DFT results

NaTl-type LiIn | PET-OMAD-S (machine-learned potential) | volume 19 Å³ per atom [experiment: volume 19.53 Å³/atom (diffraction)]
B2 AgF | MACE-MPA-0 (machine-learned potential) (remark: without LO-TO splitting) | top optical phonon 125 cm⁻¹ [experiment: AgF (Fm-3m): zone-centre TO phonon 176 cm⁻¹ (low temperature)]